DFT results

Measurements on unstrained ZnIn2S4 (spinel, Fd-3m) find a band gap of 2.4 eV (80 K, photoluminescence and resonant Raman).
Task: estimate the HSE06@PBE result for cubic zinc indium sulfide (lattice parameters set to CdIn₂S₄ values).
Answer: computed band gap 1.86 eV

Measurements on unstrained CaS (NaCl type, Fm-3m) find a band gap of 4.43 eV (single crystal, 2 K, indirect, X conduction band to Gamma valence band).
Q: What does GW (G₀W₀@PBE) give for rock-salt calcium sulfide (Fm3̄m) (biaxial ε∥ = +0.8%, (111) plane)?
A: The computed band gap is 4.07 eV.

Task: estimate the DFT (PBEsol) result for CHfN₂Zr₂ (P3m1).
Answer: computed band gap 0.00 eV

Experimentally, unstrained BaCu2S2 (phase not stated) has a band gap of 2.3 eV.
Q: What does HSEsol give for barium copper sulfide (BaCu₂S₂) (I4/mmm) (biaxial ε∥ = +2%, (001) plane)?
A: The computed band gap is 1.06 eV.

Q: What does HSE06@PBE give for F₃INa₄ (Pm3̄m)?
A: The computed band gap is 6.18 eV.

Task: estimate the HSE06 hybrid DFT result for scandium indium gallium nitride (ScInGaN₃) (P3m1).
Answer: computed band gap 2.88 eV

Experiment gives Al0.75Ga0.25N (alloy, wurtzite, P63mc) a band gap of 5.25 eV (film, 300 K, deep-UV photoluminescence).
Task: estimate the DFT (PBEsol) result for gallium aluminum nitride (GaAl₃N₄) (P4̄m2).
Answer: computed band gap 3.14 eV

Experiment gives AlP (F-43m) a band gap of 2.41 eV (zincblende, 300 K, indirect).
Task: estimate the HSE06@PBE result for zinc-blende AlP (F-43m).
Answer: computed band gap 2.30 eV

Task: estimate the AM05 result for BC₂Sc₂ (I4/mmm).
Answer: computed band gap 0.00 eV

Q: What does GW (G₀W₀@PBE) give for BGaP₂ (P3m1) (biaxial ε∥ = +2%, (0001) plane)?
A: The computed band gap is 1.22 eV.

In the lab, PbS (Fm-3m) at ambient pressure shows a band gap of 0.41 eV (powder, diffuse reflectance).
Q: What does DFT (PBE) give for galena (lead sulfide) (Fm3̄m) (external pressure of 2 GPa)?
A: The computed band gap is 0.19 eV.

Q: What does DFT (PBEsol) give for TiIrAl (I4mm)?
A: The computed band gap is 0.00 eV.

Q: What does B3LYP give for B2NAs (P-4m2)?
A: The computed band gap is 1.58 eV.

Experimentally, unstrained AlAs (zincblende, F-43m) has a band gap of 2.15 eV (300 K, indirect, excitonic gap, photoluminescence).
Task: estimate the DFT-LDA result for zinc-blende AlAs (F-43m) (-3% uniaxial strain along [110]).
Answer: computed band gap 1.04 eV

As measured, CdTe (zinc blende, F-43m) at ambient pressure has a band gap of 1.5 eV.
Q: What does HSE03 give for zinc-blende cadmium telluride (F4̄3m) (external pressure of 1.5 GPa)?
A: The computed band gap is 1.39 eV.

Q: What does SCAN give for Al₃Ba₂Ge₃H₃Sr (R3) (remark: doubtful: the k-points may have missed a band edge, or a crossing of bands)?
A: The computed band gap is 0.92 eV.

Q: What does optB88-vdW give for cristobalite-type boron phosphate?
A: The computed band gap is 7.31 eV.

Task: estimate the optB88-vdW result for intermetallic RhIrAgCu (P3m1).
Answer: computed band gap 0.00 eV

When unstrained BN (hexagonal, P63/mmc) is measured, the band gap is 6.4 eV (approximate).
Task: estimate the HSE06@PBE result for w-BN (P63mc) (-1% biaxial strain in the (10-10) plane).
Answer: computed band gap 6.52 eV

Q: What does DFT (PBE) give for zinc mercury sulfide (ZnHgS₂) (P4̄m2)?
A: The computed band gap is 0.47 eV.

Experimentally, BP (zincblende, F-43m) has a band gap of 2.1 eV (300 K).
Task: estimate the GW (G₀W₀@LDA) result for wurtzite boron phosphide.
Answer: computed band gap 1.81 eV

Q: What does DFT-LDA give for calcium magnesium arsenide (CaMg₂As₂) (P3̄m1) (external pressure of 4 GPa)?
A: The computed band gap is 1.33 eV.

In the lab, unstrained ZnS (zinc blende, F-43m) shows a band gap of 3.7 eV.
Task: estimate the DFT-LDA result for zinc-blende ZnS (F4̄3m) (biaxial ε∥ = -1.5%, (001) plane).
Answer: computed band gap 2.13 eV

Q: What does DFT (PBEsol) give for diberyllium boride (Fm3̄m) (lattice parameters set to Be₂C values)?
A: The computed band gap is 0.00 eV.